Calculated properties

DFT (r2SCAN) predicts that orthorhombic TaTiCN [Pmm2, #25] has a volume of 10.8 Å³ per atom. HSE06+BSE predicts that trigonal Li2GeF6 [P-31m, #162] (on the lattice of Li2PbF6) has a binding energy of the lowest direct exciton of 2.953 eV, an energy of the lowest bright exciton of 5.844 eV and a refractive index at 589 nm with excitons of 1.488. DFT (r2SCAN) predicts that MgLaPd2 [R-3m] has a density of states within about 0.2 eV of the Fermi level of 0.422 states/eV per atom, a mean Fermi velocity of 5.489 10⁵ m/s, a Drude plasma energy (mean over directions) of 4.285 eV, a Drude plasma energy (in the basal plane) of 4.781 eV, a resistivity times mean free path, ρλ (mean over directions) of 17.98 10⁻¹⁶ Ω m² and a resistivity times mean free path, ρλ (in the basal plane) of 14.71 10⁻¹⁶ Ω m². DFT (LDA) gives rock-salt InP [Fm-3m] a formation energy of -0.05 eV per atom. Measurements on InP (F-43m) find a formation enthalpy of -88.7 kJ/mol, or -0.46 eV/atom (298 K). PET-OMat-S (machine-learned potential) gives Sr2NiAl [R3m] (remark: without LO-TO splitting) a highest zone-center phonon of 272 cm⁻¹. HSE06+D3(BJ) gives monoclinic Bi3SbSSeTe4 [Cm, #8] a calculated band gap of 1.13 eV. PET-OMAD-S (machine-learned potential) predicts that A15 Mo3Si has a formation energy of -0.37 eV per atom. In experiments on it, the formation enthalpy is -125.2 kJ/mol (single crystal, 298 K). DFT (PBEsol) predicts that LaPdSn2Si [I4mm] has a formation energy of -0.69 eV per atom. HSE12s gives tetragonal RbNaTl2Si2 [P4mm, #99] a calculated band gap of 0.00 eV. hybrid DFT (HSE06) predicts that cubic MgScZnNi [F-43m, #216] has a formation energy of -0.28 eV per atom. rVV10 gives monoclinic SbNTe [P21/c, #14] a volume of 34.5 Å³ per atom. DFT (r2SCAN) predicts that tetragonal Sc3Ru2Cu [P4/mmm, #123] (on the lattice of Ti3Ru2Cu) has a mean distance to the nearest neighbour of 2.633 Å and a mean distance from the Sc site to its 8 nearest neighbours of 2.653 Å. hybrid DFT (HSE06) predicts that CaCdAl8O14 [C2] (+1.5% uniaxial strain along [010], other dimensions held) has a calculated band gap of 5.04 eV. hybrid DFT (HSE06) gives FeB-type MnB [Pnma] (+1% biaxial strain in the (100) plane) (remark: doubtful) a volume of 9.5 Å³ per atom. Experiment gives unstrained MnB (Pnma) a volume of 8.59 Å³/atom (300 K, diffraction). DFT (r2SCAN) predicts that tetragonal B7NSb6 [I-4m2, #119] has a formation energy of 0.53 eV per atom. r²SCAN+rVV10 predicts that orthorhombic Ba3SrBi2O [Immm, #71] has an electron effective mass of 0.19 electron masses. hybrid DFT (HSE06) predicts that tetragonal W2SiP [P4mm, #99] has a formation energy of -0.29 eV per atom. optPBE-vdW predicts that trigonal Be2CdZn3Te6 [P3m1, #156] (+1.5% shear strain between [1-100] and [11-20]) has an energy relative to the unstrained cell of 0.467 meV/atom and a shear stress of 0.352 GPa. DFT (r2SCAN) gives orthorhombic Nb2Ir3Pt3 [Fmmm, #69] a formation energy of -0.62 eV per atom. r²SCAN+D3(BJ) gives monoclinic K2GeBr4 [C2/m, #12] (+1% biaxial strain in the (001) plane) a mean electronic relative permittivity of 3.689 and a long-wavelength refractive index (mean over directions) of 1.921. HSE06+D3 predicts that rhombohedral TeS2 [R-3m, #166] (-2% biaxial strain in the (0001) plane) has a calculated band gap of 1.00 eV. DFT (r2SCAN) gives tetragonal SrYGa4 [I-4m2, #119] a formation energy of -0.63 eV per atom. MVS gives monoclinic ordered Zr0.5Ti0.5Se2 [P2/m, #10] a calculated smallest direct gap of 0.361 eV. MACE-MPA-0 (machine-learned potential) predicts that Al6N2PAs3 [P3m1] (remark: without LO-TO splitting) has a highest zone-center phonon of 723 cm⁻¹. hybrid DFT (HSE06) predicts that β-cristobalite-type GeO2 [I-42d] (+3% biaxial strain in the (001) plane, other dimensions held) has a calculated band gap of 5.67 eV. In the lab, unstrained GeO2 (rutile, P42/mnm) shows a band gap of 4.68 eV. SevenNet-0 (machine-learned potential) gives Sn2Ge9C [P3m1] (remark: doubtful: it relaxed to a cell whose proportions differ from the given one's by over 8%) a lowest optical phonon at the zone centre (negative if imaginary) of 19.59 cm⁻¹. DFT (PBEsol) gives tetragonal Al2TeSe4 [I4/m, #87] a lowest optical phonon at the zone centre (negative if imaginary) of 92.72 cm⁻¹, a mean electronic relative permittivity of 9.591, a mean lattice thermal conductivity at 300 K of 4.222 W/(m K), a lattice thermal conductivity across the c axis at 300 K of 3.625 W/(m K), a lattice thermal conductivity along the c axis at 300 K of 5.418 W/(m K) and a mean lattice thermal conductivity at 300 K with a single isotope of each element of 4.335 W/(m K). optB86b-vdW gives GeSi3 [R-3] a density of states within about 0.2 eV of the Fermi level of 0.102 states/eV per atom. TASK gives rhombohedral PdF3 [R-3c, #167] a density of states within about 0.2 eV of the Fermi level of 0.579 states/eV per atom. DFT (PBEsol) predicts that trigonal Al2TaC3 [P-3m1, #164] has a bulk modulus of 230 GPa. hybrid DFT (HSE06) gives NaCu2 [Fd-3m] a Poisson's ratio (Hill average) of 0.269, a longitudinal speed of sound in a polycrystal of 4.268 km/s, a transverse speed of sound in a polycrystal of 2.398 km/s and an elastic Debye temperature of 314.6 K. DFT (r2SCAN) predicts that A15 W3Si [Pm-3n, #223] has a density of states within about 0.4 eV of the Fermi level of 0.405 states/eV per atom and a highest zone-centre vibration of the computed cell of 331.4 cm⁻¹.